| Crystal | Space group | System | Theory | Remark | Calculated lowest direct band-gap energy E_dir [eV] | expt. |
|---|---|---|---|---|---|---|
| LuSbBr6 | C2 | - | MS-B86bl | - | 3.360 | - |
| α-GeTe | R3m | at 0.5 GPa | hybrid DFT (HSE06) | - | 0.983 | - |
| BSF | Amm2 | - | DD-r2SCANH | - | 5.750 | - |
| tungstenite (tungsten(IV) sulfide) | P63/mmc | biaxially strained by -2% in the (0001) plane | GFN1-xTB (tight binding) | doubtful: it relaxed to a cell whose proportions differ from the given one's by over 8% | 2.413 | unstrained WS2 (P63/mmc): smallest direct gap 1.97 eV (spectroscopic ellipsometry) |
| ZnCdGe2P4 | I-4 | - | TPSS | - | 1.196 | - |
| Na4OCl2 | I4/mmm | - | WC | - | 2.156 | - |
| ZnSnO3 | R3c | on the lattice of CdSnO3 | SCAN | - | 1.202 | unstrained ZnSnO3 (R3c): band gap 3.4 eV |
| H4SnNCl3 | R3 | under 3 GPa | rVV10 | - | 1.435 | - |
| CuAu-ordered Ga2PAs | P-4m2 | - | r2SCAN+D3(BJ) | - | 1.606 | GaP0.5As0.5 (alloy, F-43m): smallest direct gap 2.04 eV (polycrystal, 1e+17 carriers per cm³, 300 K, electroreflectance) |
| Al5P2Sb3 | R3m | lattice parameters set to Ga5P2Sb3 values | DFT-LDA | - | 0.284 | - |
| In3AgP2Se2 | P-4m2 | - | hybrid DFT (HSE06) | - | 0.946 | - |
| Ga2Al3P4As | Imm2 | -1.2% biaxial strain in the (010) plane | HISS | - | 2.448 | - |
| indium aluminum antimonide InAlSb2 | R3m | biaxially strained by +1.5% in the (0001) plane | B3PW91 | - | 1.246 | - |
| scandium indium nitride ScInN2 | P4/nmm | under biaxial strain of +1.5% in the (001) plane, other dimensions fixed | DFT-LDA | - | 0.532 | - |
| titanium(IV) oxide(B) | - | shear strain of +2.25% between the [001] and [010] directions | hybrid DFT (HSE06) | - | 4.581 | unstrained TiO2 (anatase, I41/amd): smallest direct gap 3.98 eV (experiment quoted from earlier work) |
| gallium aluminum nitride GaAl2N3 | Immm | - | GW (G₀W₀@r2SCAN) | - | 4.528 | GaAl2N3 (alloy, P63mc): band gap 4.87 eV (film, optical transmittance and reflectance) |